Pb2LuAl3O8 (Pn-3m): theory against experiment

### Volume
| source | value | notes |
|---|---|---|
| r2SCAN meta-GGA | 14.85 Å³/atom | calculated |
| experiment | 14.59 Å³/atom | diffraction |